Computed values

Th$_{2}$CN in R$\bar{3}$m, #166, (10$\bar{1}$7) facet by r²SCAN → E$_{vac}$ − E$_{F}$ 2.23 eV
face-centered cubic Au, (100) facet by r²SCAN → E$_{vac}$ − E$_{F}$ 5.11 eV [experiment: work function 5.22 eV ((100) face)]
Pt5SnP in P4/mmm, (001) surface by r²SCAN → E$_{vac}$ − E$_{F}$ 5.67 eV
Ba2Rh9B6 in P6/mmm, (11-20) surface by r²SCAN → E$_{vac}$ − E$_{F}$ 3.52 eV
ordered Ba$_{0.5}$Sr$_{0.5}$PaIr$_{2}$ in P2$_{1}$/m, #11, (001) facet by r²SCAN → E$_{vac}$ − E$_{F}$ 1.95 eV
Ca2Pd2Ag in Immm, (011) surface by r²SCAN → E$_{vac}$ − E$_{F}$ 3.04 eV
ThFe$_{2}$Si$_{2}$ in I4/mmm, #139, (103) facet, spin polarisation off by GGA-PBE → E$_{vac}$ − E$_{F}$ 3.94 eV
BaZrPt$_{2}$ in Pmmn, #59, (001) facet by r²SCAN+rVV10 → E$_{vac}$ − E$_{F}$ 2.27 eV
NaHf$_{4}$P$_{5}$ in I4/m, #87, (310) facet by r²SCAN → E$_{vac}$ − E$_{F}$ 3.61 eV
LaPd$_{2}$Al in Pnma, #62, (101) facet by r²SCAN → E$_{vac}$ − E$_{F}$ 2.78 eV
Ba$_{2}$Ge$_{2}$H in Pmmn, #59, (001) facet by r²SCAN+rVV10 → E$_{vac}$ − E$_{F}$ 2.15 eV
Th3Si2 in P4/mbm, (100) surface by r²SCAN → E$_{vac}$ − E$_{F}$ 2.92 eV
KIr2B2 in I4/mmm, (001) surface by r²SCAN → E$_{vac}$ − E$_{F}$ 1.22 eV
CsCl-type MgPd in Pm-3m, (210) surface by r²SCAN → E$_{vac}$ − E$_{F}$ 3.80 eV
AcTe in Pm$\bar{3}$m, #221, (211) facet by r²SCAN+rVV10 → E$_{vac}$ − E$_{F}$ 2.62 eV
CsIr$_{2}$Pt$_{2}$Ga$_{4}$ in P4/mmm, #123, (001) facet by r²SCAN+rVV10 → E$_{vac}$ − E$_{F}$ 1.59 eV